Calculated properties

Task: estimate the DFT-PBE result for zinc-blende SiGe (+2.4% equibiaxial strain in (110), other strain components zero) (remark: without LO-TO splitting).
Answer: maximum zone-center phonon frequency (no LO-TO splitting) 387 cm^-1
Experimentally, Si0.5Ge0.5 (diamond-type random alloy, Fd-3m) has a highest zone-centre phonon of 490 cm⁻¹ (film, 300 K, Raman scattering).

Q: What does DFT (LDA) give for Al2SbAs in P-4m2, no. 115 (remark: without LO-TO splitting)?
A: The maximum zone-center phonon frequency (no LO-TO splitting) is 364 cm^-1.